compound  symmetry  case  theory  remark  result  experimental value
rhombohedral LiGdS2  R-3m  -  DFT (r2SCAN)  -  theoretical direct gap Eg^dir 2.34 eV  -
B6P  R-3m  -  DFT (r2SCAN)  -  atomic volume 8.7 Å^3/atom  -
trigonal MnCoGa  P-3m1  -  DFT (r2SCAN)  -  max. atomic moment 3.54 Bohr magnetons; μ0M 0.00 T; absolute DOS spin polarization at EF 0.0 %; lowest energy among non-FM spin configurations, referenced to FM -25 meV per magnetic atom  -
monoclinic CsAg2F7  C2/c  -  DFT (r2SCAN)  -  enthalpy of formation -1.61 eV per atom  -
tetragonal TaRuPt  I4mm  -  DFT (r2SCAN)  -  K0 249 GPa  -
monoclinic AgSbS2  C2  -  r2SCAN+rVV10  -  atomic volume 22.4 Å^3/atom  AgSbS2 (C2/c): volume = 23.17 Å³/atom (diffraction)
rhombohedral NiSn(BO3)2  R-3  -  DFT (r2SCAN)  the magnetic order is undecided  max. atomic moment 1.70 Bohr magnetons; μ0M 0.00 T; lowest energy among non-FM spin configurations, referenced to FM 0.0 meV per magnetic atom  -
tetragonal PbSO4  I-42m  -  DFT (r2SCAN)  -  enthalpy of formation -1.58 eV per atom  PbSO4 (BaSO4 type, Pnma): formation enthalpy = -219.9 kcal/mol (298 K)
LiFe2O2(PO4)  C222  element: Li  r2SCAN+U  -  binding energy averaged over all Li atoms in the crystal 4.86 eV per atom; average potential vs. Li metal for complete Li removal 4.86 V; volume change upon lithium uptake relative to the lithium-free structure -14.5 %; energy above competing phases after complete Li removal 146 meV atom⁻¹; energy above hull (E_hull) of the Li-free host framework 146 meV atom⁻¹  -
Gd2Zn6Ge3  P-62m  -  DFT (r2SCAN)  -  D_calc 7.76 g cm⁻³; ΔE vs. competing phases -14 meV atom⁻¹; cohesive energy per atom 3.03 eV per atom; DOS at the Fermi level 0.14 per eV per atom  -
LiNi4O5  I4/m  -  r2SCAN+U  -  enthalpy of formation -1.32 eV per atom  -
hexagonal Hf2Mn3Fe  P63/mmc  -  DFT (r2SCAN)  -  D_calc 10.43 g cm⁻³; cohesive energy per atom 4.65 eV per atom; DOS at the Fermi level 0.687 per eV per atom  -
rhombohedral Li2TaSbO6  R3  -  DFT (r2SCAN)  -  theoretical band gap 3.85 eV  -
rhombohedral BaZr(BO3)2  R-3m  -  DFT (r2SCAN)  -  atomic volume 13.1 Å^3/atom  BaZr(BO3)2 (R3c): volume = 13.07 Å³/atom (diffraction)
cubic Cs2RbGaF6  Fm-3m  -  DFT (r2SCAN)  -  enthalpy of formation -3.07 eV per atom  -
triclinic Y3SiTe6  P-1  -  r2SCAN+rVV10  -  enthalpy of formation -1.28 eV per atom  -
trigonal Hf(SeO3)2  P-3  -  r2SCAN+rVV10  -  atomic volume 14.9 Å^3/atom  -
TlBiSBr2  P21/m  -  rev-vdW-DF2  -  theoretical monolayer Eg,dir − Eg 0.00 eV; isolated-layer ionization energy IE (work function if metallic) 6.75 eV; vacuum-level shift from one side of a freestanding layer to the other 0.00 eV; theoretical Eg(monolayer) − Eg(bulk) 0.05 eV; 2D magnetization M2D of a freestanding layer 0 μB per nm²  -
CaGeF6  Fm-3m  -  DFT (r2SCAN)  -  D_calc 2.85 g cm⁻³; ΔE vs. competing phases 7 meV atom⁻¹; cohesive energy per atom 4.70 eV per atom  -
cubic SiAsH  P213  -  DFT (r2SCAN)  -  enthalpy of formation -0.02 eV per atom  -
monoclinic ThV2O6  C2/m  double counting: following, kelvin: 600  PBEsol+DMFT at 600 K, paramagnetic  -  paramagnetic bandgap Eg calculated with DMFT 0.0 eV; largest persistent on-site moment along one axis in the paramagnetic DMFT solution 1.0 Bohr magnetons; largest equal-time local moment ⟨m_z²⟩^(1/2) from dynamical mean-field theory (DMFT) 1.55 Bohr magnetons  -
C14 Laves phase NbFe2  P63/mmc  -  DFT (r2SCAN)  -  enthalpy of formation -0.02 eV per atom  formation enthalpy = -11.1 kcal/mol, or -0.16 eV/atom (298 K)
orthorhombic Gd(SeO3)Cl  Pnma  -  DFT (r2SCAN)  -  atomic volume 19.2 Å^3/atom  -
alpha-SrSiO3  C2/c  -  r2SCAN0  -  atomic volume 14.7 Å^3/atom  volume = 14.87 Å³/atom (293 K, diffraction)
BiTh2ON  Cmme  -  r2SCANh  -  theoretical direct gap Eg^dir 1.10 eV; D_calc 10.76 g cm⁻³; ΔE vs. competing phases -81 meV atom⁻¹  -
tetragonal Tl4BaTe3  I4/mcm  -  r2SCAN+rVV10  -  enthalpy of formation -0.77 eV per atom  -
rhombohedral Mn2TaMoO6  R3  -  r2SCAN+U  -  max. atomic moment 4.18 Bohr magnetons; μ0M 0.70 T; lowest energy among non-FM spin configurations, referenced to FM -66 meV per magnetic atom  -
monoclinic NiFeP2S6  C2  -  r2SCAN+rVV10  -  atomic volume 18.9 Å^3/atom  -
cubic double perovskite Sr2CoSbO6  -  no spin  DFT (PBE)  -  modulus of rigidity (G) 92 GPa; E-modulus 226 GPa  -
hexagonal Zr2TiO3  P-62m  -  DFT (r2SCAN)  -  net spin moment 0.00 μ_B/atom  -
trigonal Ag2TiBr6  P-31m  -  r2SCAN+rVV10  -  net spin moment 0.00 μ_B/atom  -
monoclinic LiMgMoF6  Cm  -  r2SCAN+U  -  D_calc 3.67 g cm⁻³  -